Simulation summary

Q: What does GLLB-SC give for TaNbO5 [Cm] (-2.25% biaxial strain in the (001) plane)?
A: The harmonic mean of the directional hole effective masses is 1.771 m_0.

Task: estimate the PET-OMat-S (machine-learned potential) result for HfSnGe3SiN8 [Pm].
Answer: E_form -0.37 eV atom⁻¹

Q: What does GGA-PBEsol give for GeSiCSn [Pmm2]?
A: The N(E) within ~0.2 eV of E_F is 0.267 states/eV per atom and the average Fermi velocity is 8.320 10⁵ m/s.

Task: estimate the rev-vdW-DF2 result for ordered SnS0.25Se0.75 [Pmm2] (using the Zn4SSe3 cell parameters).
Answer: mean nearest-neighbour (NN) spacing 2.778 Å and Sn-site bond length averaged over the 5 nearest neighbours 2.840 Å

Task: estimate the rigid-ion Morse (force field) result for Al2 O5 Sn1 [Cmcm] (-0.8% (001) biaxial strain).
Answer: cell volume per atom 10.7 Å^3/atom

Task: estimate the GGA-PBE result for ordered AlP0.5As0.5 [P3m1] (remark: doubtful).
Answer: effective mass of electrons 0.33 m_0

Task: estimate the WC result for tetragonal WSi2 [I4/mmm].
Answer: cell volume per atom 13.5 Å^3/atom
Experimentally, it has a volume of 13.48 Å³/atom (diffraction).

Task: estimate the GGA-PBEsol result for Hf1 Li2 Mo1 O6 [R3].
Answer: harmonic mean of the directional hole effective masses 1.915 m_0

Q: What does GGA-PBE give for CsH2SbO4 [P21] (-2.25% biaxial strain in the (001) plane)?
A: The E_strain is 2.476 meV/atom and the average in-plane normal stress (+ tensile, − compressive) is -0.875 GPa.

Q: What does PBE+D3(BJ) give for S3 Se1 Sn1 Ti1 [P3m1]?
A: The theoretical density is 4.434 g/cm^3, the mean nearest-neighbour (NN) spacing is 2.516 Å, the a-axis lattice constant is 3.557 Å, the unit-cell edge length c is 11.68 Å and the Ti-site bond length averaged over the 6 nearest neighbours is 2.508 Å.

Q: What does GGA-PBE give for Cd1 Mg1 O5 Zn3 [R3m] (+3% (10-10) biaxial strain, out-of-plane dimension fixed)?
A: The computed electronic band gap is 0.42 eV.

Q: What does DFT-LDA give for In2 Te5 [I4/m] (+2.25% [001] uniaxial strain)?
A: The E_strain is 2.764 meV/atom and the applied uniaxial stress (σ > 0 for tension) is 1.192 GPa.

Q: What does MACE-MPA-0 (machine-learned potential) give for Cl4 Cu1 Na3 [P-43m]?
A: The K_0 is 23 GPa.

Q: What does PET-OMAD-S (machine-learned potential) give for an isolated sheet of Mo1 S1 Se1 (biaxial strain ε_∥ = -2%)?
A: The E_strain is 11.35 meV/atom and the average in-plane stress σ_2D (+ tensile, − compressive) is -3.242 N/m.

Task: estimate the GGA-PBEsol result for Cd2ZnTe3 [Imm2] (-1% biaxial strain in the (010) plane).
Answer: effective mass of electrons 0.06 m_0

Q: What does GGA-PBEsol give for HgZnSe2 [P3m1] (on the lattice of HgZnS2)?
A: The lowest optical phonon frequency at Γ (imaginary shown as negative) is -25.07 cm-1.

Task: estimate the GGA-PBEsol result for CoPdGeSi [Pmn21] (on the lattice of CoNiGeSi).
Answer: mean nearest-neighbour (NN) spacing 2.269 Å and Pd-site bond length averaged over the 10 nearest neighbours 2.514 Å

Task: estimate the GGA-PBEsol result for ordered Sc0.75Al0.25N [P-6m2].
Answer: harmonic mean of the directional hole effective masses 0.369 m_0

Q: What does GGA-PBEsol give for Ag5 In3 Sb4 [Pmm2] (+0.8% (001) biaxial strain)?
A: The a-axis lattice constant is 4.149 Å, the unit-cell edge length b is 4.175 Å, the unit-cell edge length c is 15.82 Å, the theoretical density is 8.309 g/cm^3, the mean nearest-neighbour (NN) spacing is 2.950 Å and the shortest Ag–neighbor distance in the first coordination shell is 2.872 Å.

Q: What does WC give for ordered Ga0.5Al0.5P [P-4m2] (under uniaxial strain of +3% in the [100] direction, other dimensions fixed)?
A: The E_strain is 8.807 meV/atom and the applied uniaxial stress (σ > 0 for tension) is 4.519 GPa.

Q: What does GGA-PBEsol give for La4 O4 S1 Se1 [P2/m] (+2.4% (001) biaxial strain)?
A: The computed electronic band gap is 2.44 eV.

Q: What does GGA-PBE give for hcp Co [P63/mmc] (-1.5% (0001) biaxial strain)?
A: The a-axis lattice constant is 2.451 Å, the unit-cell edge length c is 4.059 Å, the theoretical density is 9.272 g/cm^3, the mean nearest-neighbour (NN) spacing is 2.451 Å, the shortest Co–neighbor distance in the first coordination shell is 2.451 Å and the maximum first-shell bond length around cobalt is 2.474 Å.
As measured, unstrained Co (hcp, P63/mmc) has a = 2.5, c = 4.06 Å and a density of 8.85 g/cm³ (298 K).

Task: estimate the GGA-PBE result for H2 Na5 P6 Sb5 [Cm].
Answer: a-axis lattice constant 9.888 Å, unit-cell edge length b 12.84 Å, unit-cell edge length c 6.914 Å, theoretical density 3.533 g/cm^3, mean nearest-neighbour (NN) spacing 2.475 Å and β angle of the conventional unit cell 102.5 °

Task: estimate the GGA-PBE result for Co1 Fe1 Mn2 [Pmm2] (+2% [001] uniaxial strain) (remark: doubtful).
Answer: maximum first-shell bond length around manganese 2.555 Å and strain averaged over the two transverse directions -0.469 %

Q: What does vdW-DF2 give for Cd2 Mg2 Ni1 Zn1 [F222]?
A: The computed electronic band gap is 0.00 eV.

Task: estimate the r2SCAN meta-GGA result for Ge1 Hf1 N8 Si4 [R3m] (-1% (10-10) biaxial strain).
Answer: computed electronic band gap 2.10 eV

Q: What does PET-OMAD-S (machine-learned potential) give for Cl6 Tl2 W1 [Fm-3m]?
A: The cell volume per atom is 25.2 Å^3/atom.

Task: estimate the DFT-LDA result for MgZnO2 [R-3m] (remark: without LO-TO splitting).
Answer: top zone-centre optical mode 553 cm-1

Task: estimate the GGA-PBE result for C54-TiSi2 (+1.5% (010) biaxial strain).
Answer: cell volume per atom 14.6 Å^3/atom
In the lab, unstrained TiSi2 (Fddd) shows a volume of 14.14 Å³/atom (diffraction).

Task: estimate the GGA-PBEsol result for GeSi3O8 [C2] (+1.2% uniaxial strain along [010]).
Answer: maximum first-shell bond length around oxygen 1.743 Å and strain averaged over the two transverse directions 0.003 %

Q: What does GGA-PBEsol give for O6 Pb2 Ti1 Zr1 [Pmm2]?
A: The E_form is -2.47 eV atom⁻¹.

Q: What does DFT-LDA give for Ga4N3As [P3m1]?
A: The N(E) within ~0.2 eV of E_F is 0.153 states/eV per atom.